1T-niobium diselenide (space group P-3m1), -0.75% uniaxial strain along [1-100] by vdW-DF-cx → mean atomic volume 22 Å³ per atom; vs experiment: unstrained NbSe2 (P-6m2): volume 21.56 Å³/atom (diffraction)